Computed values

- TlIn5GaO9F3 [P1]: r2SCAN+rVV10 volume 12.3 Å³ per atom
- triclinic NaSr8Cu3(AsO4)7(SO4) [P1, No. 1]: r2SCAN+U shear modulus 21 GPa, Young's modulus 55 GPa
- LiGd2SiB3O10 [Pc]: DFT (r2SCAN) largest atomic moment 6.87 μB, magnetisation 0.00 T, lead of parallel spins over the best other order -1 meV per magnetic atom
- monoclinic AlReO4 [C2/m, No. 12]: DFT (r2SCAN) shear modulus 146 GPa, Young's modulus 370 GPa
- tetragonal Nb4O5 [I4/m, No. 87]: DFT (PBEsol) density 7.76 g/cm³, energy above competing phases 251 meV/atom, states at Fermi level 0.30 per eV per atom
- Ruddlesden-Popper Ca4Ti3O10, Cu interstitial defect (Cu_i): r2SCAN, against HSE06's band edges defect's deepest level, from the nearer band edge 1.64 eV
- trigonal Ni14Cu10Ag3 [P-3m1, No. 164]: DFT (r2SCAN) energy of formation 0.12 eV per atom
- rhombohedral Cu2HfTe4 [R-3m, No. 166]: RPBE (remark: on (0001)) potential of zero charge in RPBE -0.63 V, double layer's capacitance in RPBE 12.8 μF/cm²
- triclinic potassium trifluorostannate(II) (KSnF3) [P-1, No. 2]: r2SCAN+rVV10 volume 17.9 Å³ per atom [experimental value: volume 19.00 Å³/atom (293 K, diffraction)]
- monoclinic CrTiTaO6 [Pc, No. 7]: r2SCAN+U volume 10.6 Å³ per atom
- triclinic BaAg23CdNi7F48 [P-1, No. 2]: r2SCAN+U calculated band gap 0.24 eV
- cubic Mn5As4 [P-43m, No. 215]: DFT (r2SCAN) largest atomic moment 4.24 μB, magnetisation 0.77 T, size of the spin polarisation at Fermi level 100 %
- trigonal CaCdF4 [P-3m1, No. 164]: DFT (r2SCAN) density 4.79 g/cm³, energy above competing phases 1 meV/atom, cohesive energy 4.46 eV/atom
- CuCdBeGaTe4 [I-4], (103) surface: DFT (r2SCAN) (remark: may be polar) surface energy 0.52 J/m²
- La6AgSb5 [I4/mmm]: DFT (r2SCAN) volume 32.9 Å³ per atom
- cubic Na4IrPt6Ga6 [Im-3m, No. 229]: DFT (r2SCAN) volume 16.6 Å³ per atom
- rhombohedral La12GaSn2VO24 [R-3, No. 148]: DFT (r2SCAN) bulk modulus 97 GPa
- tetragonal Ta2Co2GaSb (111) [I-42d, No. 122], spin-paired calculation: r2SCAN+rVV10 (remark: may be polar) surface energy 2.75 J/m²
- rhombohedral Ir2Pt3 [R-3m, No. 166], B interstitial defect (B_i): DFT (r2SCAN) binding energy of one added B atom -0.01 eV, volume that one added B atom takes up 9.4 Å³, change of the cell's net moment with one B atom added 0.00 μB
- tetragonal Sc3PdCu [P4/nmm, No. 129]: DFT (r2SCAN) density 5.34 g/cm³, energy above competing phases 53 meV/atom, cohesive energy 4.46 eV/atom, states at Fermi level 0.73 per eV per atom
- hexagonal Co3Ni3GeP2 (21-31) [P-62m, No. 189], spin-paired calculation: DFT (LDA) surface energy 2.16 J/m²
- orthorhombic HfMoN3 [Cmcm, No. 63]: DFT (r2SCAN) calculated band gap 0.00 eV
- rhombohedral Ni4Ga4Si4H [R3m, No. 160], spin-paired calculation: DFT (r2SCAN) energy of formation -0.18 eV per atom
- orthorhombic V5W4S [Cmcm, No. 63]: DFT (r2SCAN) volume 14.3 Å³ per atom